DFT results

HSE06 run on fergusonite samarium niobate finished: ΔE_f = -3.27 eV atom⁻¹
PBE run on EuIn2As2 (P63/mmc, No. 194) finished: ΔE_f = -0.62 eV atom⁻¹
PBEsol run on zinc gallate spinel finished: ΔE_f = -1.86 eV atom⁻¹
LAK run on rock-salt lanthanum monoselenide (Fm-3m, No. 225) finished: ΔE_f = -2.10 eV atom⁻¹; vs measured: formation enthalpy = -398.5 kJ/mol (298.15 K, derived from measured atomisation enthalpy, Knudsen effusion mass spectrometry)
LDA run on K2EuSiSe5 (P21/c) finished: ΔE_f = -1.13 eV atom⁻¹
RPBE run on hexagonal PtPb finished: ΔE_f = -0.23 eV atom⁻¹; vs measured: formation enthalpy = -69.39 kJ/mol, or -0.3596 eV/atom (high-temperature direct synthesis calorimetry)
r2SCAN run on Mn2Mo3O8 (P63mc, No. 186) finished: ΔE_f = -2.10 eV atom⁻¹
r2SCAN0 run on Ba6Al4(B6O13)(B6O14)(BO3)2 (P-1) finished: ΔE_f = -3.02 eV atom⁻¹
revPBE run on HfAu (P4/nmm, No. 129) finished: ΔE_f = -0.53 eV atom⁻¹
vdW-DF2 run on EuGe2-type strontium digermanide finished: ΔE_f = -0.53 eV atom⁻¹
rVV10 run on Nd10OSe14 (I41/acd) finished: ΔE_f = -2.00 eV atom⁻¹
r2SCAN+D3 run on vacancy-ordered double perovskite Cs2SnBr6 (Fm-3m) finished: ΔE_f = -1.46 eV atom⁻¹